Computed values

Calculations on cubic VFeSb with DFT (PBEsol) yield a lowest Γ-point phonon frequency excluding acoustic modes (imaginary reported as negative) of 224.2 cm-1.

With DFT (PBEsol), we obtain for MnCoNi2 (space group Pmmm) an average volume per atom of 10.7 Å³ per atom.

Calculations on P2Se3 (space group P2_1/c) with HSE06@PBE yield a theoretical smallest direct gap of 2.362 eV.

Calculations on ordered Ta0.5Nb0.5Ru3 (space group P4/mmm) (-0.75% uniaxial strain along [100]) with PW91 yield a mean density of states in a window of roughly ±0.2 eV centred on EF of 1.163 states/eV per atom.

Calculations on PbZnTe2 (space group P-4m2) with PBE+SOC yield a theoretical bandgap energy of 0.00 eV.

Calculations on cubic perovskite PbSnO3 with HSE06 hybrid DFT yield a theoretical smallest direct gap of 3.777 eV. Measurements on PbSnO3 (Fd-3m) find a band gap of 2.8 eV (powder, UV-vis diffuse reflectance).

Calculations on LuCuSSe (space group I41md) with PET-MAD-S 1.6 (machine-learned potential) yield a lowest Γ-point phonon frequency excluding acoustic modes (imaginary reported as negative) of -107.6 cm-1.

With DFT (PBE), we obtain for Ba3WS6 (space group Fm-3m) a cell parameter a of 10.58 Å, a calculated density of 4.416 g/cc and an average nearest-neighbor distance of 2.704 Å.